Calculated properties

Co3Ni2Si10 (space group R-3m), -3% uniaxial strain along [1-100], other dimensions held; PBEsol; mean density of states in a window of roughly ±0.4 eV centred on E$_{F}$: 0.220 states/eV per atom; strain energy per atom: 11.34 meV atom⁻¹; uniaxial stress (+ tensile, − compressive): -9.997 GPa
Ti$_{2}$Fe$_{4}$SnC (space group No. 123), 5 GPa; PBEsol; DOS at the Fermi level: 0.193 states/eV per atom
lead selenite (space group No. 11); LDA (remark: without LO-TO splitting); highest Γ-point phonon frequency: 755 cm-1
chromium tantalate (space group No. 65); PBE (remark: without LO-TO splitting); highest Γ-point phonon frequency: 758 cm-1
YInN2 (space group P-4m2); PBEsol; calculated band-gap energy: 0.52 eV
Y$_{2}$PtSnO$_{6}$ (space group No. 148); SevenNet-0 (machine-learned potential); mean atomic volume: 14.1 Å³/atom
PdNi$_{6}$ (space group No. 148), shear strain of +0.75% between the [1$\bar{1}$00] and [0001] directions; MACE-MPA-0 (machine-learned potential); strain energy per atom: 0.145 meV atom⁻¹; tangential stress: 0.534 GPa
NbOS, 2D slab, in-plane ε$_{xx}$ = ε$_{yy}$ = -1.2%; PBE (remark: doubtful); work function Φ: 5.94 eV
WMoO$_{6}$ (space group No. 103), biaxial ε$_{∥}$ = -0.5%, (100) plane; PBEsol; mean atomic volume: 13.4 Å³/atom
Ba$_{2}$Hf$_{2}$Se$_{3}$Te$_{3}$ (space group No. 187), 2 GPa; PBE; mean atomic volume: 30.6 Å³/atom
ZrCd$_{3}$ (space group No. 221); r²SCAN+rVV10; mean atomic volume: 20.8 Å³/atom; vs observed: ZrCd3 (P4/mmm): volume = 20.99 Å³/atom (diffraction)
ThBi$_{2}$ (space group No. 129), 1 GPa; r2SCAN; a: 4.524 Å; cell length c: 9.314 Å; calculated density: 11.32 g/cc; average nearest-neighbor distance: 3.264 Å; shortest bond length from Th to its first coordination sphere: 3.296 Å; maximum first-shell bond length around thorium: 3.440 Å; vs observed: ThBi2 (C38 (Cu2Sb type), P4/nmm) at ambient pressure: a = 4.495, c = 9.308 Å
Al$_{2}$InGaO$_{6}$ (space group No. 146), 6 GPa; BLYP+D3; mean atomic volume: 10.0 Å³/atom
BaSrTiPbO$_{6}$ (space group No. 25); PBE; electron effective mass: 0.71 m₀
cadmium telluride, biaxial ε$_{∥}$ = +2%, (111) plane; r2SCAN; mean atomic volume: 36.1 Å³/atom; vs observed: unstrained CdTe (F-43m): volume = 34.01 Å³/atom (diffraction)
La$_{9}$Y$_{2}$Fe$_{4}$In$_{9}$ (space group No. 65); PBE; enthalpy of formation: -0.32 eV/atom
HfSnSi$_{2}$O$_{8}$ (space group No. 6); PBEsol; mean atomic volume: 10.0 Å³/atom
cubic perovskite barium iridate; r2SCAN; calculated density: 9.512 g/cc; average nearest-neighbor distance: 2.187 Å; a: 4.039 Å; mean distance d$_{avg}$ of the 6 nearest atoms from the Ir site: 2.020 Å; vs observed: a = 4.101 Å (diffraction); BaIrO3 (5H, C2/m): density = 9.08 g/cm³ (crystallographic density)
Ba$_{2}$BiIrO$_{6}$ (space group No. 225); PBE; net spin moment: 0.20 μ_B/atom
Nb$_{3}$TaC$_{4}$ (space group No. 166); PET-OMat-S (machine-learned potential); enthalpy of formation: -0.55 eV/atom
CaF2-type nickel disilicide, biaxial ε$_{∥}$ = +3%, (111) plane; GFN1-xTB (tight binding); strain energy per atom: 9.526 meV atom⁻¹; mean in-plane stress (negative in compression): 3.127 GPa
BaIn$_{4}$Si$_{3}$ (space group No. 123), +2.4% axial strain along [100] at fixed cross-section; PET-MAD-S 1.6 (machine-learned potential); strain energy per atom: 2.282 meV atom⁻¹; uniaxial stress (+ tensile, − compressive): 1.144 GPa
Cd2Sc2InGaO8 (space group C2/m), -2% biaxial strain in the (010) plane; SCAN; electron effective mass: 0.27 m₀
Sc$_{3}$InAlN$_{5}$ (space group No. 8), +3.6% equibiaxial strain in (100), other strain components zero; r2SCAN; direction-averaged hole mass m$_{h}$ (harmonic mean): 0.587 m₀; mean in-plane stress (negative in compression): 15.71 GPa
BaSrHfSnO$_{6}$ (space group No. 216), uniaxial strain ε = -0.75% along [110]; PET-OMat-S (machine-learned potential); strain energy per atom: 0.548 meV atom⁻¹; uniaxial stress (+ tensile, − compressive): -1.654 GPa
lead metastannate (space group No. 155); HSE06@PBE; calculated smallest direct gap: 2.562 eV; vs observed: PbSnO3 (Fd-3m): band gap = 2.8 eV (powder, UV-vis diffuse reflectance)
indium monotelluride (space group No. 187), +1.5% equibiaxial strain in (0001), other strain components zero; PBE0; calculated band-gap energy: 1.21 eV; vs observed: unstrained InTe (tetragonal TlSe-type, I4/mcm): band gap = 0.4 eV (77 K, scanning tunnelling spectroscopy)
GeSb2Te4, sheet, -1% uniaxial strain in its plane, at right angles to a shortest lattice vector; HSE06@PBE (remark: doubtful); EA: 3.99 eV
InGaTe2 (space group R3m); PBEsol+D3(BJ); elastic stiffness coefficient c$_{44}$: 20.82 GPa
spinel magnesium scandium selenide (space group No. 227); PBEsol; electron effective mass: 0.43 m₀
lanthanum hafnate pyrochlore; HSE06; calculated smallest direct gap: 5.974 eV
Fe$_{2}$InSb (space group No. 187); rSCAN; net spin moment: 1.22 μ_B/atom